DFT results

According to SevenNet-l3i5 (machine-learned potential), InGa3Sb4 (space group P-43m) has an isotropic shear modulus μ (Hill approximation) of 16.38 GPa, an E_Hill of 41.45 GPa, a largest normal-mode wavenumber at the simulation cell's Brillouin-zone center of 176.6 1/cm, an energy of mixing ΔE_mix (reference states: InSb and GaSb, both in space group F-43m) of -0.447 meV atom⁻¹, a Poisson's ratio (Voigt–Reuss–Hill average) of 0.265 and a hardness (Vickers, empirical estimate) of 2.474 GPa.

According to PET-MAD-S 1.6 (machine-learned potential), HfZrTi2S8 (space group P1) has an isotropic shear modulus μ (Hill approximation) of 43.25 GPa, an E_Hill of 112.9 GPa, a largest normal-mode wavenumber at the simulation cell's Brillouin-zone center of 384.2 1/cm and an energy of mixing ΔE_mix (reference states: HfTiS4 and ZrTiS4, both in space group Pc) of -0.260 meV atom⁻¹.

In experiments on Si (Fd-3m), the shear modulus is 66.6 GPa (isotropic aggregate from single-crystal data), the Young's modulus is 161 GPa (polycrystal, approximate value), the C11 is 166 GPa (diamond, ultrasonic wave propagation), the C12 is 64.98 GPa, the C44 is 79.6 GPa (single crystal, 298 K, adiabatic) and the Poisson's ratio is 0.22 (298 K). At the PET-OMat-S (machine-learned potential) level, silicon-I shows an isotropic shear modulus μ (Hill approximation) of 59.83 GPa, an E_Hill of 145.8 GPa, an elastic modulus C11 of 147.1 GPa, an elastic modulus C12 of 55.92 GPa, an elastic modulus C44 of 71.76 GPa and a Poisson's ratio (Voigt–Reuss–Hill average) of 0.218.

At the PET-OMAD-S (machine-learned potential) level, HfMo2Si6 (space group C222) shows an isotropic shear modulus μ (Hill approximation) of 119.3 GPa, an E_Hill of 292.0 GPa, a Poisson's ratio (Voigt–Reuss–Hill average) of 0.223, a polycrystalline longitudinal sound velocity of 6.874 km s⁻¹, a shear sound speed (polycrystalline) of 4.103 km s⁻¹ and a Debye temperature from elastic constants of 560.6 K.

At the MACE-MPA-0 (machine-learned potential) level, Y3LuO6 (space group Cm) shows an isotropic shear modulus μ (Hill approximation) of 42.47 GPa, an E_Hill of 116.3 GPa, a largest normal-mode wavenumber at the simulation cell's Brillouin-zone center of 575.9 1/cm, a Poisson's ratio (Voigt–Reuss–Hill average) of 0.369, a polycrystalline longitudinal sound velocity of 5.581 km s⁻¹ and a shear sound speed (polycrystalline) of 2.541 km s⁻¹.

According to PET-MAD-S 1.6+D3(BJ) (machine-learned potential), Ga2Al3As5 (space group R3m) has an isotropic shear modulus μ (Hill approximation) of 40.56 GPa, an E_Hill of 101.7 GPa, an elastic modulus C11 of 131.6 GPa, an elastic modulus C12 of 42.01 GPa, an elastic modulus C13 of 33.46 GPa and an elastic modulus C33 of 140.3 GPa.

According to PBE, In4GaSb5 (space group Cm) (remark: doubtful) has an isotropic shear modulus μ (Hill approximation) of 18.51 GPa, an E_Hill of 47.76 GPa, a Poisson's ratio (Voigt–Reuss–Hill average) of 0.290, a hardness (Vickers, empirical estimate) of 2.795 GPa, a polycrystalline longitudinal sound velocity of 3.413 km s⁻¹ and a shear sound speed (polycrystalline) of 1.856 km s⁻¹.

At the MACE-MPA-0 (machine-learned potential) level, Ba2SrCa15 (space group C2/m) shows an isotropic shear modulus μ (Hill approximation) of 7.03 GPa, an E_Hill of 18.37 GPa, a largest normal-mode wavenumber at the simulation cell's Brillouin-zone center of 138.1 1/cm, an energy of mixing ΔE_mix (reference states: SrCa5 and BaCa5, both in space group C2/m) of -0.215 meV atom⁻¹, a Poisson's ratio (Voigt–Reuss–Hill average) of 0.306 and a polycrystalline longitudinal sound velocity of 3.571 km s⁻¹.

At the SevenNet-0 (machine-learned potential) level, Pt2Pd2Al3Zn (space group Fmm2) (remark: doubtful) shows an isotropic shear modulus μ (Hill approximation) of 16.24 GPa, an E_Hill of 47.10 GPa, a largest normal-mode wavenumber at the simulation cell's Brillouin-zone center of 312.7 1/cm, an energy of mixing ΔE_mix (reference states: PtPdZn2 and PtPdAl2, both in space group Pmmm) of -21.38 meV atom⁻¹, a Poisson's ratio (Voigt–Reuss–Hill average) of 0.450 and a polycrystalline longitudinal sound velocity of 4.132 km s⁻¹.

According to PET-OMat-S (machine-learned potential), Al5P3As2 (space group Imm2) has an isotropic shear modulus μ (Hill approximation) of 43.56 GPa, an E_Hill of 109.6 GPa, a Poisson's ratio (Voigt–Reuss–Hill average) of 0.259, a hardness (Vickers, empirical estimate) of 6.577 GPa, a polycrystalline longitudinal sound velocity of 6.832 km s⁻¹ and a shear sound speed (polycrystalline) of 3.898 km s⁻¹.

At the r2SCAN level, Ca6SnPbO2 (space group Fm-3m) shows an isotropic shear modulus μ (Hill approximation) of 50.49 GPa, an E_Hill of 118.0 GPa, a Poisson's ratio (Voigt–Reuss–Hill average) of 0.169, a polycrystalline longitudinal sound velocity of 5.378 km s⁻¹, a shear sound speed (polycrystalline) of 3.396 km s⁻¹ and a Debye temperature from elastic constants of 392.9 K.

At the PET-OMAD-S (machine-learned potential) level, Ag2CuSn (space group P21/m) shows an isotropic shear modulus μ (Hill approximation) of 27.59 GPa and an E_Hill of 75.82 GPa.